DFT results

According to DFT (PBEsol), tetragonal W3MoO12 [P4/mmm] (remark: doubtful: the gap is so narrow that the bands may be inverted) has a hole mass (harmonic mean over directions) of 1.734 m_e.
At the DFT (PBEsol) level, the (10-10) surface of hexagonal LiAg [P6_3/mmc] (5.1 Å film) shows a density of states within about 0.2 eV of the Fermi level of 0.331 states/eV per atom.
Measurements on PbTe (cubic, Fm-3m) find an electron affinity of 4.6 eV (298 K). According to TPSS, the (001) surface of rock-salt PbTe [Fm-3m] (9.7 Å film) has an electron affinity of 3.57 eV.
According to DFT (r2SCAN), the (100) surface of monoclinic silicon dioxide [P2_1] (4.3 Å film) has a mean distance to the nearest neighbour of 1.623 Å, a distance between the film's outermost nuclei of 2.235 Å and a shortest distance between two atoms of 1.604 Å.
At the MACE-MPA-0+D3(BJ) (machine-learned potential) level, a neutral S vacancy (site 1 of 4) in HfSnS4 [P3m1] (24-atom cell, from the pure elements) shows a formation energy of 1.93 eV.
According to TPSS, trigonal InGaAsSb [P3m1] has a density of states within about 0.4 eV of the Fermi level of 0.120 states/eV per atom.
At the DFT-LDA level, the (100) surface of tetragonal Y2ScInN4 [I-4m2] (4.8 Å film) shows a calculated band gap of 0.98 eV.
At the DFT (PBE) level, the (010) surface of orthorhombic BaCoMnGe2 [Fdd2] (10.6 Å film) (remark: doubtful) shows a mean distance to the nearest neighbour of 2.550 Å, a distance between the film's outermost nuclei of 9.176 Å and a shortest distance between two atoms of 2.272 Å.
According to DFT (r2SCAN), the (11-20) surface of rhombohedral perovskite cesium germanium trichloride (3.9 Å film) has an ionization energy of 5.92 eV.
In the lab, the (110) surface of ZnS (F-43m) shows an ionisation energy of 7.5 eV ((110) face, photoemission). At the DFT (PBEsol) level, the (110) surface of cubic zinc sulphide (11.4 Å film) shows an ionization energy of 6.04 eV.
According to DFT (PBEsol), the (100) surface of tetragonal HfNi2Si2 [I4/mmm] (3.7 Å film) has a surface energy of 2.32 J/m2.
In the lab, RbCl (Fm-3m) shows an electron affinity of 0.5 eV (film, photoelectric yield with synchrotron radiation). At the PBE+D3(BJ) level, the (110) surface of cubic rubidium chloride [Pm-3m] (11.0 Å film) shows an electron affinity of 1.16 eV.
According to SCAN, a Fe atom occupying a Zn lattice site (site 2 of 3) in monoclinic Mg2Zn3O5 [Cm] (1 in 9) (remark: doubtful: it includes the strain energy of another functional's geometry) has a substitution energy of 0.97 eV.
At the optB88-vdW level, the (001) surface of PdAs2 [Pa-3] (9.0 Å film) shows a work function of 5.09 eV.
According to DFT-LDA, the (11-20) surface of WC-type tantalum mononitride (5.9 Å film) has a density of states within about 0.2 eV of the Fermi level of 0.553 states/eV per atom.
According to PET-MAD-S 1.6 (machine-learned potential), monoclinic Al4PSbAs2 [Cm] has a volume of 23.8 Å³/atom.